Simulation summary

In₃GaN₄ in C2/m | DFT-PBEsol (remark: doubtful: the gap is so narrow that the bands may be inverted) | reciprocal of the direction-averaged inverse hole effective mass: 0.568 m₀
NaCl-type GdN, biaxially strained by -1% in the (110) plane | r2SCAN+D3(BJ) | maximum local spin moment: 6.790 μB; vs expt.: GdN (Fm-3m): ordered moment = 7 μB (film, 79.4 nm, for Gd, SQUID saturation magnetisation)
Hf₄CN₃ in C2/m, biaxially strained by +1.5% in the (001) plane | DFT-PBE | volume per atom: 12 Å³ per atom
cubic VC | DFT (LDA) | density of electronic states g(E) within roughly 0.2 eV on either side of the Fermi level: 0.530 states/eV per atom | average vF: 4.923 10⁵ m/s
L11 NiCu | DFT (LDA) | average vF: 3.567 10⁵ m/s | maximum local spin moment: 0.000 μB
ZrTiN2 in P4/mmm, +0.75% biaxial strain in the (100) plane | DFT-PBEsol | c: 4.427 Å | D_calc: 6.424 g/cm3 | mean nearest-neighbour distance: 2.209 Å | d_min(Zr–first shell): 2.209 Å | distance from zirconium to the furthest atom in its first coordination sphere: 2.213 Å | lattice strain Δd/d0 of the (100) planes: -0.479 %
Rb₃MoI₆ in Fm-3m, under 15 GPa | DFT-PBEsol | net magnetization: 0.3 Bohr magnetons per atom
GaS, nanosheet, using the GaSe cell parameters | DFT-PBEsol (remark: without LO-TO splitting) | ω_max(Γ): 328 1/cm
Lu3Ni2Si3 in Cmcm | DFT-PBE | net magnetization: 0.0 Bohr magnetons per atom
YLuAl₂O₆ in I-42m | DFT (r2SCAN) | reciprocal of the direction-averaged inverse hole effective mass: 1.082 m₀
Y2Sc5GaN8 in P4/mmm, +2% biaxial strain in the (001) plane, other dimensions held | revPBE | computed minimum direct band gap: 0.178 eV
TaZrPt₂Te₈ in P2/m | AM05 (remark: doubtful: it relaxed to a cell whose proportions differ from the given one's by over 8%) | volume per atom: 28 Å³ per atom
MnFe3 in C2/m | DFT-PBEsol (remark: doubtful: it includes the strain energy of another functional's geometry) | formation energy per atom: 0.1 eV per atom
HgZn3S4 in Pm, +3% biaxial strain in the (010) plane, other dimensions held | HSE06@PBE | computed minimum direct band gap: 1.854 eV
La₄Y₂O₉ in C2/m | MACE-MPA-0 (machine-learned potential) | volume per atom: 16 Å³ per atom
WVS₂Se₂ in P3m1, ε_biax = +2% in the (0001) plane, all other strains zero | PBE+D3(BJ) | mean nearest-neighbour distance: 2.436 Å | d_min(W–first shell): 2.424 Å | distance from tungsten to the furthest atom in its first coordination sphere: 2.544 Å